Simulation summary

Within PET-MAD-S 1.6 (machine-learned potential), β-silicon nitride is found to have a lowest optical phonon at the zone centre (negative if imaginary) of 176.8 cm⁻¹.

1T-tantalum disulfide (P-3m1) was studied in optB88-vdW, where its volume equals 19.4 Å³/atom. When TaS2 (Fmm2) is measured, the volume is 35.06 Å³/atom (diffraction).

Within PBE0, the indium gallium aluminum nitride InGaAlN3 (Cc) is found to have a calculated smallest direct gap of 3.425 eV.

pyrite-type ruthenium ditelluride was studied in PBEsol (remark: doubtful), where its density equals 9.028 g/cm³. In the lab, RuTe2 (Pa-3) shows a density of 9.066 g/cm³ (pyrite).

Rb2SBr3I3 (R3m) (+1.5% shear strain between [0001] and [1-100]) was studied in PBEsol (remark: doubtful), where its electron effective mass equals 0.25 m_e.

Within rigid-ion Morse (force field), ordered Mg0.6Zn0.4O (R-3m) (-3% uniaxial strain along [0001]) is found to have a volume of 9.2 Å³/atom.

platinum(II) sulfide (P4_2/mmc) (+1% biaxial strain in the (001) plane) was studied in GW (G0W0@PBE), where its calculated band gap equals 1.19 eV. Experimentally, unstrained PtS (P42/mmc) has an optical gap of 0.8 eV (298 K).

Cs2PtC2 (P-3m1) was studied in r²SCAN, where its calculated band gap equals 1.35 eV.

Within PBEsol, the sodium lithium molybdenum oxide NaLiMo2O4 (C2/m) (+1.6% biaxial strain in the (100) plane) is found to have a density of states within about 0.2 eV of the Fermi level of 0.120 states/eV per atom, an energy relative to the unstrained cell of 6.237 meV/atom and a mean in-plane stress, positive in tension of 6.575 GPa.

Within PBE, the La-Ni-Zn compound LaNi12Zn (Fm-3c) is found to have a magnetic moment of 0.31 μB/atom.

HfTa2ZrSi4 (Pmm2) (-2% biaxial strain in the (001) plane) was studied in rev-vdW-DF2, where its volume equals 17.1 Å³/atom.

the calcium titanium tin oxide Ca2TiSnO6 (P4/mmm) was studied in PBE, where its density equals 4.519 g/cm³, its mean distance to the nearest neighbour equals 2.129 Å, its lattice constant a equals 5.617 Å, its lattice constant c equals 3.991 Å and its mean distance from the Ca site to its 12 nearest neighbours equals 2.814 Å.

Within PBEsol, KSbHf2O6 (I-42m) (remark: doubtful) is found to have a hole mass (harmonic mean over directions) of 2.241 m_e.

Within MACE-MPA-0 (machine-learned potential), ScMnBC (P4mm) is found to have a bulk modulus of 135 GPa.

the zirconium tungsten nitride ZrWN2 (P-3m1) was studied in PBE, where its lowest optical phonon at the zone centre (negative if imaginary) equals 153.3 cm⁻¹.

Within PBEsol, an ultrathin sheet of molybdenum ditelluride is found to have a calculated band gap of 1.17 eV.

ordered Hg0.5Zn0.5S (P6_3mc) was studied in Stillinger-Weber (force field), where its elastic constant C44 equals 23.27 GPa, its Poisson's ratio (Hill average) equals 0.353, its longitudinal speed of sound in a polycrystal equals 4.502 km/s, its transverse speed of sound in a polycrystal equals 2.145 km/s and its elastic Debye temperature equals 255.1 K.

Within SCAN, Sr2ZrNbO6 (I4/m) (remark: doubtful: it includes the strain energy of another functional's geometry) is found to have an energy relative to the P4/mmm structure of -16.70 meV/atom.

PbSiC2 (P-4m2) was studied in LDA, where its volume equals 13.6 Å³/atom.

An ultrathin sheet of tin scandium selenide SnSc2Se4 was studied in r2SCAN+rVV10 (remark: doubtful), where its electron affinity equals 4.93 eV.

Within PBEsol, TiSiC2 (R3m) (on the lattice of ZrSiC2) is found to have a lowest optical phonon at the zone centre (negative if imaginary) of 176.3 cm⁻¹.

Within PBE+U, CaP2Cr2O8 (R-3) is found to have a volume of 11.6 Å³/atom. As measured, CaP2Cr2O8 (C2/c) has a volume of 12.50 Å³/atom (diffraction).

the niobium molybdenum nitride NbMo3N4 (C2/m) was studied in PBE (remark: doubtful: it includes the strain energy of another functional's geometry), where its formation energy equals -0.55 eV/atom.

the strontium indium niobium nitride Sr2InNbN4 (C2/m) was studied in PBE0@PBE, where its calculated band gap equals 2.12 eV.